{"formula": "rutile-type ZrO2", "sg": "P42/mnm", "lab value": "ZrO2 (P21/c): volume = 11.88 Å³/atom (diffraction)", "xc": "MS-PBEl", "volume per atom [Å³ per atom]": 13.0}